Computed values

HSE06 gives a neutral Al-on-Hf antisite in tetragonal HfNi$_{4}$Al$_{3}$ (P4/mmm) (vs. pure elements, 32 atoms/cell) (remark: doubtful: it includes the strain energy of another functional's geometry) a formation energy E$_{f}$ of -0.33 eV.
HSE06 predicts that the (100) surface of tetragonal MnCo$_{3}$ (I4/mmm) (film thickness 3.5 Å) (remark: doubtful: it includes the strain energy of another functional's geometry) has an E$_{surf}$ of 1.33 J m-2.
HSE06 predicts that tetragonal La$_{2}$Pd$_{4}$AuSb$_{3}$ (P$\bar{4}$m2) has a mean density of states in a window of roughly ±0.4 eV centred on E$_{F}$ of 0.322 states/eV per atom.
PET-OMAD-S (machine-learned potential) predicts that a neutral Nb vacancy in HfTa4Nb2C7 (P-1) (28-atom cell, from the pure elements) has a formation energy E$_{f}$ of 4.85 eV.
MVS gives L12 TiPt$_{3}$ a mean density of states in a window of roughly ±0.4 eV centred on E$_{F}$ of 0.784 states/eV per atom.
HSE06 gives Cu-site Ta in cubic Ti$_{4}$Cu$_{2}$O (Fd$\bar{3}$m) (sublattice concentration 1/8) a mean density of states in a window of roughly ±0.4 eV centred on E$_{F}$ of 0.355 states/eV per atom, a spin polarization near E$_{F}$ of -1.98 %, a net spin magnetization integrated over the cell of 7.209 μB and a largest single-site spin moment (m$_{max}$) of 0.567 μB.
r²SCAN+D3(BJ)-ATM+SOC predicts that Ti substituting for V (site 4 of 7) in V15W (Cmmm) (6.67% Ti) has a mean density of states in a window of roughly ±0.4 eV centred on E$_{F}$ of 1.556 states/eV per atom.
LDA predicts that the (100) surface of tetragonal Ni$_{5}$Zn$_{2}$As (I4/mmm) (film thickness 9.0 Å) has a work function φ of 4.84 eV.
HSE12 predicts that the (110) surface of tetragonal Hf$_{2}$ZrNi (P4/mmm) (film thickness 8.9 Å) has a work function φ of 3.63 eV.
HSE06 predicts that tetragonal Al$_{2}$AsBi (I$\bar{4}$2d) has an E$_{form}$ of -0.30 eV/atom.
PBEsol predicts that Sn substituting for In in InGa5BAs7 (R3m) (1 in 4) has a substitution energy of 0.43 eV.
r²SCAN predicts that the (010) surface of IrPTe (Pca21) (18.2 Å film) has an E$_{surf}$ of 0.83 J m-2.
HISS gives neutral H in an interstitial position in monoclinic La$_{4}$RhO$_{7}$ (C2/m) (calculated in a cell of 36 atoms) a mean density of states in a window of roughly ±0.4 eV centred on E$_{F}$ of 0.055 states/eV per atom.
HSE06 gives the (110) surface of tetragonal Nb$_{3}$In (P4/mmm) (film thickness 7.2 Å) a calculated energy band gap of 0.00 eV. Experiment gives bulk Nb3In (Pm-3n) a band gap of 0 eV (a metal, no gap).
SevenNet-0 (machine-learned potential) gives the (100) surface of orthorhombic distrontium cerate (Pbam) (film thickness 6.1 Å) an E$_{surf}$ of 0.98 J m-2.
PBEsol gives the (10$\bar{1}$1) surface of rhombohedral NiCu (R$\bar{3}$m) (film thickness 8.5 Å) an E$_{surf}$ of 2.21 J m-2.
HSE06 predicts that ZrTiAs2 (R3m) has a calculated energy band gap of 0.00 eV.
r²SCAN predicts that a neutral Ti vacancy (site 2 of 2) in NbTi3O8 (Immm) (36-atom cell) has a mean density of states in a window of roughly ±0.4 eV centred on E$_{F}$ of 0.263 states/eV per atom.
PBEsol predicts that vanadium-site Mg in monoclinic zinc metavanadate (C2) (sublattice concentration 1/8) has a calculated widest DOS gap near the Fermi level E$_{F}$ of 1.410 eV and a calculated E$_{gap}$ (HOMO-LUMO) of 0.056 eV. Experiment gives undoped ZnV2O6 (C2/m) a band gap of 2.09 eV (powder, diffuse reflectance).
GAM predicts that the (110) surface of cubic MgTiAuAg (F$\bar{4}$3m) (film thickness 11.4 Å) has a mean density of states in a window of roughly ±0.2 eV centred on E$_{F}$ of 0.821 states/eV per atom.
HSE06 gives monoclinic Sr$_{5}$N$_{2}$SeS (Cm) a mixing energy relative to Sr$_{5}$N$_{2}$S$_{2}$ and Sr$_{5}$N$_{2}$Se$_{2}$ in the C2/m structure of 1.932 meV atom⁻¹.
r²SCAN+rVV10 predicts that monoclinic Ge$_{2}$Bi$_{3}$SbTe$_{8}$ (Pm) has a directional harmonic mean hole mass ⟨1/m$_{h}$*⟩⁻¹ of 0.143 m_e and a mixing energy relative to GeBi$_{2}$Te$_{4}$ and GeSb$_{2}$Te$_{4}$ in the R$\bar{3}$m structure of 0.445 meV atom⁻¹.
r²SCAN+rVV10 gives the (110) surface of orthorhombic La$_{2}$Ni$_{2}$Au (Cmmm) (film thickness 11.3 Å) an E$_{surf}$ of 1.40 J m-2.
HSE06 gives monoclinic Mg3YScCo2 (C2/m) a calculated energy band gap of 0.00 eV.